According to r2SCAN meta-GGA, W$_{3}$Al (space group Pm$\bar{3}$n, No. 223) has an atomic volume of 15.4 Å³/atom.
According to r2SCAN meta-GGA, CsAlF$_{4}$ (space group I4$_{1}$/a, No. 88) has an atomic volume of 19.8 Å³/atom. When CsAlF4 (P-62m) is measured, the volume is 16.12 Å³/atom (diffraction).
At the r2SCAN meta-GGA level, Sc$_{2}$CSb (space group R$\bar{3}$m, No. 166) shows an atomic volume of 18.1 Å³/atom.
According to r2SCAN meta-GGA, ThNiH$_{3}$ (space group Cmcm, No. 63) has an atomic volume of 10.4 Å³/atom.